Computed values

compound  symmetry  case  measured  theory  remark  result
Y<sub>2</sub>AsPSe<sub>8</sub>  C2  -  -  HSE06+D3(BJ)  -  E<sub>form</sub> -0.86 eV/atom
cubic titanium disulphide  Fd-3m  -  TiS2 (P-3m1): formation enthalpy = -407 kJ/mol (powder, thermochemical tables of Kubaschewski et al.)  GGA-PBEsol  -  E<sub>form</sub> -1.34 eV/atom
ZrGe<sub>5</sub>N<sub>8</sub>  R-3m  -  -  r²SCAN  -  theoretical electronic band gap 1.28 eV
Ge<sub>3</sub>C  R3m  -  -  PET-OMat-S (machine-learned potential)  without LO-TO splitting  top zone-centre optical mode 594 1/cm
AlB2-type magnesium diboride  P6/mmm  -  volume = 9.68 Å³/atom (diffraction)  HSE  -  atomic volume 9.5 A^3/atom
SrCa3Au4P4  C2/m  -  -  PET-OMat-S (machine-learned potential)  -  Voigt–Reuss–Hill shear modulus 32.58 GPa; Hill Young's modulus E<sub>H</sub> 84.27 GPa; highest zone-center phonon frequency of the computed cell 307.7 1/cm; SrAuP–CaAuP mixing energy (P63/mmc endmembers as reference) 5.019 meV atom⁻¹; isotropic Poisson ratio (VRH) 0.293; v<sub>L</sub> (polycrystal) 3.960 km s⁻¹
ZnCd<sub>5</sub>STe<sub>5</sub>  P3m1  -  -  Stillinger-Weber (force field)  -  second-order elastic constant C<sub>44</sub> 19.40 GPa; isotropic Poisson ratio (VRH) 0.298; v<sub>L</sub> (polycrystal) 3.661 km s⁻¹; S-wave velocity of the polycrystalline material 1.964 km s⁻¹; elastic Debye temperature θ<sub>D</sub> 207.1 K
KNaF<sub>2</sub>  R-3m  -  -  CAM-B3LYP  -  theoretical electronic band gap 11.29 eV
InLa<sub>2</sub>Si  P4/mmm  -  -  WC  -  atomic volume 27.0 A^3/atom
InTlLi<sub>2</sub>I<sub>4</sub>  P2/m  -  -  GGA-PBEsol  -  static relative permittivity 20.9
Si<sub>2</sub>GeC  Cm  -  -  LAK  -  atomic volume 13.7 A^3/atom
Al<sub>4</sub>AuPt<sub>5</sub>Ca<sub>2</sub>  Cmmm  +1.5% [001] uniaxial strain  -  HSE12  -  atomic volume 18.0 A^3/atom
Zn<sub>2</sub>AgRu  Fm-3m  -  -  r²SCAN  -  atomic volume 14.1 A^3/atom
In<sub>4</sub>SSe  C2/m  +1% equibiaxial strain in (001)  -  r²SCAN  -  lattice parameter along the a axis 13.23 Å; lattice parameter b 4.124 Å; c lattice constant 7.020 Å; crystal density 5.903 g/cc; average nearest-neighbor distance 2.868 Å; minimum first-shell distance around Se 2.928 Å
rubidium hexachlorohafnate  R-3  -  -  r2SCAN+D3(BJ)-ATM  -  E<sub>form</sub> -2.35 eV/atom
Ga<sub>3</sub>PSb<sub>2</sub>  I-4m2  pressurized to 1 GPa  -  GGA-PBEsol  doubtful: the gap is so narrow that the bands may be crossed or inverted  theoretical E<sub>g</sub> (direct) 0.134 eV